DFT results

| compound | space group | system | lab value | method | remark | result |
|---|---|---|---|---|---|---|
| BaSr3SnS5 | Cm | - | - | r2SCAN | doubtful | directionally averaged hole effective mass (harmonic mean) 0.401 m0 |
| orthorhombic Cs₂ZnS₂ | Ibam | neutral point defect Heᵢ, 30-atom cell, from the pure elements | - | r2SCAN | - | defect formation energy 0.19 eV |
| Al3AsSb2 | P63mc | (10-10) surface, 3.7 Å film | - | HSE06 | - | calculated Eg^dir 2.227 eV |
| Cs2KRhF6 | Fm-3m | (110) surface, 6.4 Å film | - | r2SCAN | - | calculated energy band gap 2.60 eV |
| SrCuAs | P-6m2 | (11-20) surface, 8.3 Å film | - | HSE06 | doubtful: this k-mesh is coarse for a metal | electron affinity χ 2.66 eV |
| orthorhombic Ca₄Ir₂PdPtN₄ | Fmmm | - | - | PBEsol | - | volume 16.4 Å^3/atom |
| tetragonal NiCu₂Al | P4/mmm | - | - | SevenNet-l3i5 (machine-learned potential) | - | stiffness matrix element C44 69.53 GPa; VRH Poisson's ratio 0.359 |
| rhombohedral InSnSb | R3m | - | - | LDA | - | DOS near EF (about ±0.2 eV) 0.440 states/eV per atom |
| monoclinic FeTeO₃F (001) | P2₁/c | 6.2 Å film | - | r2SCAN | not the ground state | surface energy per unit area 0.99 J m⁻² |
| zinc-blende MgSe | F-43m | Mn substituting for Mg, 1 in 27 | - | AM05 | - | total magnetization of the cell 5 μ_B; maximum spin magnetic moment on a single atom 4.452 μ_B |
| cubic TiSe₂ | Fd3̄m | - | TiSe2 (1T, normal state (1x1x1), P-3m1): band gap = 0.08 eV (300 K, ARPES) | r²SCAN+SOC | - | calculated energy band gap 0.00 eV |
| Ba4SrCa2 | R-3m | - | - | HSE06 | - | formation enthalpy 0.02 eV atom⁻¹ |